Calculated properties

BiInAu$_{4}$ (R3), -3% [0001] uniaxial strain
functional: LDA
mean atomic volume: 20 Å³ per atom

CoRb$_{2}$Se$_{2}$O$_{6}$ (C2/m)
functional: PBE+U
mean atomic volume: 17 Å³ per atom

GaIn$_{3}$PSb$_{3}$ (Pmm2), +3.6% [001] uniaxial strain
functional: PET-MAD-S 1.6 (machine-learned potential)
mean atomic volume: 31 Å³ per atom

PtMn$_{3}$O (P$\bar{4}$m2), -0.8% [110] uniaxial strain
functional: PBEsol
mean atomic volume: 12 Å³ per atom

VTaN$_{2}$ (P$\bar{6}$m2)
functional: LDA
mean atomic volume: 9 Å³ per atom

ZrMoSe$_{4}$ (P$\bar{6}$m2), biaxial ε$_{∥}$ = -2%, (0001) plane
functional: GFN1-xTB (tight binding)
remark: doubtful: it relaxed to a cell whose proportions differ from the given one's by over 8%
mean atomic volume: 21 Å³ per atom

Ga$_{2}$Al$_{3}$As$_{3}$Sb$_{2}$ (R3m)
functional: PBE
mean atomic volume: 26 Å³ per atom

RuLaSr$_{2}$O$_{6}$ (R$\bar{3}$), biaxial ε$_{∥}$ = -1.5%, (11$\bar{2}$0) plane
functional: PBE
mean atomic volume: 15 Å³ per atom

NbZrGe$_{2}$ (Immm)
functional: PBE
mean atomic volume: 18 Å³ per atom

Na4Zn4AsP3 (P-43m)
functional: SevenNet-0 (machine-learned potential)
mean atomic volume: 20 Å³ per atom

In$_{8}$Se$_{7}$S (Cm)
functional: PBE+D3(BJ)
mean atomic volume: 29 Å³ per atom

ZrCl$_{3}$ (P6$_{3}$/mcm)
functional: LDA
mean atomic volume: 24 Å³ per atom
measured: ZrCl3 (C2/m): volume 40.84 Å³/atom (diffraction)

GaIn$_{2}$PAs$_{2}$ (Cm), biaxial ε$_{∥}$ = +2%, (001) plane
functional: SevenNet-l3i5 (machine-learned potential)
mean atomic volume: 27 Å³ per atom

Zn$_{2}$Cd$_{2}$HgS$_{5}$ (R3m), biaxial ε$_{∥}$ = +1%, (0001) plane
functional: PBE
mean atomic volume: 24 Å³ per atom

InSbNi$_{2}$O$_{6}$ (R3), biaxial ε$_{∥}$ = +1%, (0001) plane
functional: MACE-MPA-0 (machine-learned potential)
mean atomic volume: 12 Å³ per atom

PbHfSr$_{2}$O$_{6}$ (Fm$\bar{3}$m)
functional: MACE-MPA-0 (machine-learned potential)
mean atomic volume: 15 Å³ per atom

PdCuNa$_{4}$F$_{8}$ (P$\bar{1}$)
functional: r2SCAN
mean atomic volume: 13 Å³ per atom

α-cristobalite SiO$_{2}$, -1.5% [001] uniaxial strain
functional: SevenNet-0 (machine-learned potential)
mean atomic volume: 15 Å³ per atom
measured: unstrained SiO2 (P41212): volume 14.27 Å³/atom (diffraction)

Cd$_{2}$SeTe (P3m1)
functional: BLYP
mean atomic volume: 35 Å³ per atom

Ti$_{2}$N$_{2}$O (Cc), biaxial ε$_{∥}$ = -2.4%, (001) plane
functional: PET-OMat-S (machine-learned potential)
mean atomic volume: 10 Å³ per atom

SnGe$_{3}$Si$_{2}$N$_{8}$ (Pm), +1.6% [100] uniaxial strain
functional: PBEsol
mean atomic volume: 12 Å³ per atom

Hf$_{2}$CSi (Pmmn)
functional: r2SCAN
mean atomic volume: 16 Å³ per atom

Au$_{2}$Sc (I4/mmm)
functional: SevenNet-l3i5 (machine-learned potential)
mean atomic volume: 19 Å³ per atom

nevskite (BiSe) (P-3m1), -0.8% biaxial strain in the (0001) plane
functional: SevenNet-l3i5+D3(BJ) (machine-learned potential)
mean atomic volume: 29 Å³ per atom
measured: unstrained BiSe (Fm-3m): volume 26.87 Å³/atom (diffraction)